First-principles data

Crystal	Space group	System	Theory	Remark	Largest atomic spin magnetic moment [μB]	lab value
MgMnBi$_{2}$S$_{4}$Br$_{2}$	C2/m, monoclinic	-	PBEsol+U	not the ground state	4.560	-
GdCuOSe	P4/nmm	(100) surface, 7.8 Å film	HISS	-	6.929	-
normal spinel MnGa$_{2}$O$_{4}$	-	-	BEEF-vdW	not the ground state	4.435	ordered moment 3.6 μB (cubic, for Mn, 4.2 K)
UAsTe	P4/nmm	-	SCAN+rVV10	-	2.426	UAsTe (I4/mmm): ordered moment 1.59 μB (for U, 4.2 K, neutron powder diffraction)
Ca$_{2}$RhF$_{8}$(001) slab	C2/m, monoclinic	12.7 Å thick film	hybrid DFT (HSE06)	-	0.665	-
MnSnSe4	P2/m	sheet, 3 layers	hybrid DFT (HSE06)	-	3.773	-
Cs$_{8}$LiNi$_{11}$S$_{16}$	Amm2, orthorhombic	-	DFT (PBEsol)	doubtful: the moment doesn't fit the electron count, so bands are partly filled on this k-mesh	0.223	-
Li$_{2}$CrO$_{2}$F	P$\bar{3}$m1, trigonal	-	N12	not the ground state	2.746	-
Cu$_{2}$CoCrO$_{4}$	C2/m, monoclinic	-	DFT (PBEsol)	-	2.346	-
thortveitite-type Er$_{2}$Si$_{2}$O$_{7}$	-	-	OFR2	-	2.888	ordered moment 6.61 μB (for Er, at 0.32 K, by neutron diffraction, on a powder)
TaRuO$_{4}$(110) slab	I4$_{1}$md, tetragonal	7.2 Å thick film	hybrid DFT (HSE06)	-	0.705	-
BaOsCoO$_{6}$(11$\bar{2}$0) slab	P312, trigonal	10.2 Å thick film	r2SCAN+rVV10	-	2.562	-
Ba$_{2}$BiTaO$_{6}$	R$\bar{3}$, rhombohedral	tantalum-site germanium, 1-in-4 replacement	r2SCAN+D3(BJ)	-	0.057	-
Cs$_{4}$IrS$_{2}$O$_{2}$	P$\bar{1}$, triclinic	-	HSEsol	-	0.456	-
sanguite (KCuCl$_{3}$)	P2$_{1}$/c, monoclinic	(010) surface plane, 13.7 Å thick film	hybrid DFT (HSE06)	not the ground state	0.629	-
cubic CsMnCl$_{3}$	-	-	r2SCAN+rVV10	-	4.534	-
CsVMo$_{2}$O$_{8}$	-	(10$\bar{1}$0)-oriented film, about 15 Å thick, with tungsten in place of the outermost molybdenum	DFT (PBEsol)	-	1.199	-
CsGaH4	Pnma	neutral Cs interstitial, 48-atom cell	TASK	-	0.033	-
KNaSmTaO$_{5}$(100) slab	P4/nmm, tetragonal	11.3 Å thick film	DFT (r2SCAN)	-	5.002	-
Ti$_{2}$ZrMoSe$_{8}$	C2/m, monoclinic	2D form, 2 monolayers	HSEsol	-	1.790	-
BaCoF$_{6}$	R$\bar{3}$m, rhombohedral	-	hybrid DFT (HSE06)	-	3.614	-
3R-CuGaO$_{2}$	-	copper-site chromium, 25% Cr-doped	DFT (r2SCAN)	doubtful	3.373	-
Cu$_{3}$GeO$_{4}$(110) slab	Pmn2$_{1}$, orthorhombic	8.3 Å thick film	HSE12	-	0.609	-
Rh$_{5}$Co$_{7}$	P3m1, trigonal	rhodium-site silver (site 4 of 5), 20% Ag-doped	hybrid DFT (HSE06)	-	2.299	-
Mn2Fe4Pt3Ni3	P4mm	-	DFT (LDA)	doubtful: differences from other cells or methods may come from unequal k-meshes, smearings or other settings	3.221	-
Ba$_{3}$VO$_{6}$	Cmc2$_{1}$, orthorhombic	-	DFT (r2SCAN)	-	0.514	-
CsVI$_{3}$(10$\bar{1}$0) slab	P6$_{3}$/mmc, hexagonal	20.7 Å thick film	DFT (r2SCAN)	not the ground state	2.796	-
SrCaAgBi	F$\bar{4}$3m, cubic	silver-site cadmium, 1-in-8 replacement	r2SCANh	-	0.520	-
Tl$_{2}$MnSnCl$_{6}$	R$\bar{3}$, rhombohedral	-	DFT (PBEsol)	not the ground state	4.371	-
BeH$_{2}$O$_{2}$	P2$_{1}$2$_{1}$2$_{1}$, orthorhombic	oxygen-site phosphorus (site 2 of 2), 1-in-16 replacement	AM05	doubtful: the result may have an error that comes from the set-up or the analysis	0.353	-
KGdS$_{2}$	R$\bar{3}$m, rhombohedral	-	HISS	-	7.011	-
Co4B6O13	I-43m	-	PBEsol+U	not the ground state	2.771	-